Simulation summary

| compound | space group | system | theory | result | experiment |
|---|---|---|---|---|---|
| Ti4InSiC2 | P-6m2 | - | DFT (PBEsol) | heat of formation -0.82 eV/atom | - |
| Mg2Zn3STe4 | R3m | - | r²SCAN+rVV10+SOC | mean atomic volume 28.3 A^3/atom | - |
| CScSnZr | P-3m1 | - | r²SCAN-L | mean atomic volume 18.2 A^3/atom | - |
| Hf4ZrTiN4 | P2/m | - | r²SCAN+D3(BJ)-ATM | density of states N(E) averaged over approximately EF ± 0.4 eV 0.407 states/eV per atom; mixing energy relative to Hf2ZrN2 and Hf2TiN2 in the R-3m structure 11.40 meV per atom | - |
| Bi2O6Sr | P-31m | +3% biaxial strain in the (10-10) plane | DFT (PBEsol) | mean atomic volume 16.5 A^3/atom | unstrained Bi2O6Sr (P-31m): volume = 15.77 Å³/atom (diffraction) |
| tetragonal Cu2HgI4 | - | - | hybrid DFT (HSE06) | calculated lowest direct bandgap 1.950 eV | Cu2HgI4 (I-42m): band gap = 1.96 eV (film, optical measurement) |
| Na2HgO2 | I4/mmm | -1.5% uniaxial strain along [100] | PBEsol+D3 | strain-induced change in total energy 0.772 meV per atom; uniaxial normal stress (compression negative) -1.161 GPa | - |
| Ga6NP3Sb2 | Cm | - | r²SCAN+SOC | density of states N(E) averaged over approximately EF ± 0.4 eV 0.066 states/eV per atom | - |
| BiSbSc2Zr2 | I4mm | - | PET-OMat-S (machine-learned potential) | arithmetic mean of the Voigt and Reuss shear moduli 30.07 GPa; E_VRH 80.07 GPa; second-order elastic constant C11 106.2 GPa; second-order elastic constant C12 69.08 GPa; second-order elastic constant C13 56.09 GPa; second-order elastic constant C33 140.1 GPa | - |
| MoTaW2 | Fm-3m | - | optB88-vdW | mean atomic volume 16.5 A^3/atom | - |
| ReO3-type F3Sc | - | - | DFT (PBEsol) | mean atomic volume 16.2 A^3/atom | volume = 16.15 Å³/atom (300 K, diffraction) |
| AgGaMgS3 | Cm | - | hybrid DFT (HSE06) | mean atomic volume 22.1 A^3/atom | - |